Simulation summary

Calculations on Ba$_{4}$TaN$_{4}$ (barium tantalum nitride) [No. 15] with DFT-r2SCAN yield a mass density of 6.41 g/cm^3 and a cohesive energy of 4.96 eV atom⁻¹.
With r²SCAN+rVV10, against HSE06's band edges, we obtain for a hydrogen interstitial defect in CaSc$_{2}$Se$_{4}$ (calcium scandium selenide) [No. 10] an E$_{C}$ − E$_{D}$ of 0.24 eV, an acceptor level position above E$_{v}$ of 1.29 eV, a trap depth of the deepest defect level, relative to the nearest band edge of 0.24 eV and an E$_{f}$(H_i⁺, E$_{F}$ = E$_{VBM}$) of 0.49 eV.
With DFT-r2SCAN, we obtain for the (10$\bar{1}$2) face of ThCoAlH$_{2}$ (thorium cobalt aluminum hydride) [No. 194] a vacuum work function of 3.49 eV.
Calculations on c-hafnia with DFT-HSE06 yield a magnetic moment of 0.00 Bohr magnetons per atom.
With DFT-HSE06, we obtain for NaSiBO4 [Pca21] a computed min. direct gap of 7.53 eV.
With r²SCAN+rVV10, we obtain for NaCuReCl6 [P21] a shear elastic modulus of 10 GPa and a Young's modulus of elasticity of 27 GPa.
With HSEsol, we obtain for stannic oxide [No. 61] a cell volume per atom of 12.3 Å3/atom. When SnO2 (P42/mnm) is measured, the volume is 11.91 Å³/atom (diffraction).
With the study of a defect in HSE06 (on r²SCAN+rVV10's structures), we obtain for oxygen-site fluorine in HfNa$_{2}$GeO$_{5}$ [No. 19] a HSE06 defect acceptor level above the VBM of 4.15 eV, a HSE06-calculated depth ΔE of the deepest defect level from the closer of E$_{c}$ and E$_{v}$ of 0.89 eV and an E$_{C}$ − E$_{D}$ of the dopant (HSE06) of 0.89 eV.
With DFT-HSE06, we obtain for calcium metatantalate [No. 60] a cell volume per atom of 12.7 Å3/atom. Measurements on CaTa2O6 (Pnma) find a volume of 12.41 Å³/atom (diffraction).
With r²SCAN+rVV10, we obtain for the (211) face of W$_{2}$Fe$_{2}$GaSb (tungsten iron gallium antimonide) [No. 122] (no spin) (remark: may be polar) an E$_{surf}$ of 2.89 J/m².
Calculations on ScFe$_{4}$Mn$_{4}$Y$_{3}$O$_{16}$ [No. 1] with DFT-r2SCAN yield a formation energy per atom of -2.55 eV atom⁻¹.
Calculations on Al$_{2}$Sr$_{3}$Si$_{3}$O$_{12}$ [No. 230] with DFT-HSE06 yield a computed VBM–CBM gap of 6.40 eV.
With DFT-r2SCAN, we obtain for Ir$_{19}$Al$_{17}$Si$_{25}$ (iridium aluminum silicide) [No. 8] an incompressibility of 184 GPa.
Calculations on Ca$_{4}$Sr$_{2}$OF$_{10}$ [No. 166] with DFT-r2SCAN yield a mass density of 3.70 g/cm^3 and a cohesive energy of 5.45 eV atom⁻¹.
Calculations on Ti$_{4}$GeO$_{10}$ [No. 88] with DFT-HSE06 yield a computed VBM–CBM gap of 4.14 eV.
Calculations on Sc4Zr9S24 [P-31m] with r²SCAN+rVV10 yield a computed VBM–CBM gap of 1.02 eV.
Calculations on Li$_{3}$GeBO$_{5}$ [No. 14] with B3LYP yield a cell volume per atom of 9.2 Å3/atom.
Calculations on GdAs$_{23}$Te$_{12}$Se$_{24}$ [No. 8] with r²SCAN+D3 yield a computed VBM–CBM gap of 0.79 eV.
Calculations on ordered Ge$_{0.5}$Si$_{0.5}$O$_{2}$ [No. 152] with DFT-HSE06 yield a magnetic moment of 0.00 Bohr magnetons per atom.
With DFT-r2SCAN, we obtain for the (010) surface of NbBC [Cmcm] (slab: large) an E$_{ad}$ of H using r²SCAN of -0.45 eV.
Calculations on Cu$_{5}$La$_{4}$Sr$_{6}$Ba$_{10}$O$_{10}$N$_{10}$ [No. 71] with DFT-PBEsol yield a cell volume per atom of 19.0 Å3/atom.
Calculations on the (001) face of Ac$_{2}$Ba$_{2}$GeSe$_{2}$S [No. 51] with r²SCAN+rVV10 yield a vacuum work function of 2.26 eV.
Calculations on NaGa$_{5}$S$_{8}$ (sodium gallium sulfide) [No. 111] with DFT-HSE06 yield a computed min. direct gap of 3.05 eV and a computed E$_{g}$^SOC of 2.72 eV.
With DFT-r2SCAN, we obtain for an interstitial hydrogen atom (Hᵢ) in DyNi₄Si [Cmmm] (remark: 4f moments left out) a single-atom hydrogen binding energy in the host of 0.20 eV, a volume change on inserting one H atom of 2.7 Å³ and a change in total magnetization of the cell upon insertion of one H atom of 0.00 Bohr magnetons.